Calculated properties

With hybrid DFT (HSE06), we obtain for AgSbTeO6 in Imma, no. 74 a theoretical band gap of 1.8 eV.

With r2SCAN+rVV10, we obtain for Ag2TeF6 in P42/mnm, no. 136 a volume of 17 Å³/atom.

Calculations on the (012) surface of ScZr2Co in Pnma (no spin) with DFT (r2SCAN) yield a work function of 3.5 eV.

Calculations on Li4MnW3O12 in P1, no. 1 with r2SCAN+U yield a largest atomic moment of 4.09 μB, a magnetisation of 0.00 T and a lead of parallel spins over the best other order of -4 meV per magnetic atom.

Calculations on the (40-3) Lu15InO16Se8 surface in Cm, no. 8 with DFT (r2SCAN) yield a surface energy of 0.7 J/m2.

Calculations on Ba2SrWO6 in C2/m with hybrid DFT (HSE06) yield a formation energy of -2.8 eV/atom.

Calculations on Y3InO6 in R-3, no. 148 with r2SCANh yield a formation energy of -3.4 eV/atom.

With hybrid DFT (HSE06), we obtain for AgCd2AlTe4 in I-42m, no. 121 a theoretical least direct gap of 1.77 eV, a theoretical band gap with spin-orbit coupling of 1.52 eV, a density of 5.47 g/cm³ and an energy above competing phases of 0 meV/atom.

Calculations on Ba3InN in C2/m, no. 12 with DFT (r2SCAN) yield a density of 4.95 g/cm³, an energy above competing phases of -10 meV/atom, a cohesive energy of 3.26 eV/atom and a states at Fermi level of 0.43 per eV per atom.

Calculations on Rh18B11 in P1 with DFT (r2SCAN) yield a formation energy of -0.3 eV/atom.

Calculations on Ga2Al4O9 in P-3c1, no. 165 with hybrid DFT (HSE06) yield a theoretical band gap of 6.7 eV.

Calculations on gamma-tellurium dioxide with hybrid DFT (HSE06) yield a volume of 16 Å³/atom. In the lab, it shows a volume of 15.23 Å³/atom (diffraction).

Calculations on Ca2LuSbO6 in R-3, no. 148 with DFT (r2SCAN) yield a magnetic moment of 0.0 μB/atom.

Calculations on an interstitial Fe atom in boron carbide in Cm, no. 8 with the study of a defect (r2SCAN, against HSE06's band edges) yield a defect's formation energy in mid-gap, under the growth that favours it of 4.26 eV and an interstitial's formation energy in mid-gap, from its element of 3.89 eV.

With DFT (r2SCAN), we obtain for the (100) terbium diselenide surface in P21/c, no. 14 an adsorption energy of whole CH4 in r2SCAN of -0.09 eV.

With DFT (r2SCAN), we obtain for Th3Rh7Be2 in R-3m, no. 166 a volume of 17 Å³/atom.